Calculated properties

cubic BLaRh₃ (No. 221) by PET-OMAD-S (machine-learned potential) -> heat of formation -0.60 eV per atom
tetragonal Ag₂CdGeTe₄ (No. 82) by LDA (remark: doubtful: it includes the strain energy of another functional's geometry) -> heat of formation -0.07 eV per atom
cubic F₆KTa (No. 225) by PBEsol -> heat of formation -3.28 eV per atom
monoclinic FHLi₂ (No. 12) by PBEsol -> heat of formation -1.69 eV per atom
hexagonal AgCuZr (No. 187) by PBEsol -> heat of formation -0.11 eV per atom
SrAgSb (P-6m2) by PBEsol -> heat of formation -0.71 eV per atom
trigonal BaBiO₆V (No. 149) by MS1 -> heat of formation -2.01 eV per atom
cubic Al₃Ti by LAK -> heat of formation -0.41 eV per atom [lab value: Al3Ti (I4/mmm): formation enthalpy = -147.7 kJ/mol (298 K, direct reaction calorimetry)]
tetragonal Ag₂Mn (No. 129) by r2SCAN (remark: not the ground state) -> heat of formation 0.06 eV per atom
cubic Be₅Pd (No. 216) by PBEsol -> heat of formation -0.34 eV per atom
trigonal AgCu₂Ru₃ (No. 156) by HSE06 (remark: doubtful: it includes the strain energy of another functional's geometry) -> heat of formation 0.27 eV per atom
monoclinic Bi₂Sn₂Te₅ (No. 8) by LDA -> heat of formation -0.16 eV per atom